First-principles data

Within DFT-PBEsol, tetragonal MgSc2In in P4/mmm is found to have a volume of 21.8 Å³ per atom.

CdGa2HfO6 in P-3m1 was studied in TASK, where its electron effective mass equals 0.36 electron masses.

Within PET-MAD-S 1.6 (machine-learned potential), monoclinic Hf4SiGe3 in Pm is found to have a transverse speed of sound in a polycrystal of 2.417 km/s and an elastic Debye temperature of 307.1 K.

Within MS0, tetragonal ZrWMo2Si8 in P4/mmm is found to have a formation energy of -0.23 eV per atom.

Within DFT (LDA), orthorhombic Co4CuAgAl2 in Cmmm is found to have a density of states within about 0.2 eV of the Fermi level of 1.503 states/eV per atom, a spin polarisation near the Fermi level of -74.02 % and a largest spin moment on one atom of 1.025 μB.

monoclinic BaSrAg2SbAs in C2/m was studied in OFR2 (remark: doubtful: it includes the strain energy of another functional's geometry), where its energy of mixing from BaSrAg2Sb2 and BaSrAg2As2 in the P-3m1 structure equals 9.444 meV/atom.

orthorhombic LaYPt2 in Amm2 (-0.8% biaxial strain in the (001) plane) was studied in MACE-MPA-0 (machine-learned potential), where its lowest optical phonon at the zone centre (negative if imaginary) equals 63.60 cm⁻¹.

tetragonal YPtAuAg in I-4m2 (-0.5% uniaxial strain along [001]) was studied in DFT-PBEsol, where its lowest optical phonon at the zone centre (negative if imaginary) equals 94.42 cm⁻¹.

Within DFT-HSE06, PbSnSSe in R-3m (-2% biaxial strain in the (0001) plane) is found to have a volume of 26.4 Å³ per atom.

Nb2CSb MAX phase was studied in HISS, where its calculated band gap equals 0.00 eV.

monoclinic BaAg2SiS2Te2 in C2 (+2.4% biaxial strain in the (001) plane) was studied in DFT-HSE06, where its longest distance from Si to its first shell of neighbours equals 2.119 Å and its strain normal to the (001) plane equals -1.300 %.

orthorhombic TiTaSi2 in Immm was studied in DFT-r2SCAN, where its formation energy equals -0.40 eV per atom.

Within DFT (LDA), NiAs-type NbS in P63/mmc (remark: without LO-TO splitting) is found to have a highest zone-center phonon of 407 cm⁻¹.

Within DFT-PBEsol, rhombohedral GaAlP2 in R-3m (+2% biaxial strain in the (0001) plane) (remark: without LO-TO splitting) is found to have a highest zone-center phonon of 452 cm⁻¹.

Within rev-vdW-DF2, monoclinic PtAu5 in C2/m (at 12 GPa) is found to have a density of states within about 0.2 eV of the Fermi level of 0.345 states/eV per atom.

Measurements on RbAuS (Cmcm) find a volume of 29.63 Å³/atom (diffraction). Within DFT-PBEsol, orthorhombic RbAuS in Cmcm is found to have a volume of 29.4 Å³ per atom.